Computed values

When tetragonal thallium indium selenide (I4/mcm, No. 140) is calculated with r²SCAN+rVV10, the volume is 27.9 Å^3/atom. Experiment gives it a volume of 27.77 Å³/atom (diffraction). When half-Heusler YNiBi (F-43m) is calculated with r²SCAN+rVV10, the volume is 22.1 Å^3/atom. When Pt₂Al₃Si (Pn3̄m, No. 224) is calculated with r2SCAN meta-GGA, the volume is 16.7 Å^3/atom. We ran GGA-PBEsol on MgThS₃ (Cmcm, No. 63) and found that its volume is 20.8 Å^3/atom. We ran r2SCAN meta-GGA on La₃AlO₆ (Cmc2₁, No. 36) and found that its volume is 15.6 Å^3/atom. We ran r2SCAN meta-GGA on Li₂IrPt (P6̄m2, No. 187) and found that its volume is 13.4 Å^3/atom. We ran r2SCAN meta-GGA on Ti₂ReB₆ (P6̄m2, No. 187) and found that its volume is 9.2 Å^3/atom. When Rb2BaCeO4 (C2/m) is calculated with r2SCAN meta-GGA, the volume is 20.0 Å^3/atom. When BaHg₂In₆ (P4/mmm, No. 123) is calculated with r²SCAN+rVV10, the volume is 27.3 Å^3/atom. When gamma-germanium(II) selenide is calculated with rev-vdW-DF2, the volume is 24.1 Å^3/atom. In the lab, GeSe (Pnma) shows a volume of 22.91 Å³/atom (diffraction). When NaTiVO₅ (Cc, No. 9) is calculated with r2SCAN meta-GGA, the volume is 12.4 Å^3/atom. We ran r2SCAN meta-GGA on K₃Sc₂V₃O₁₂ (C2/c, No. 15) and found that its volume is 15.5 Å^3/atom.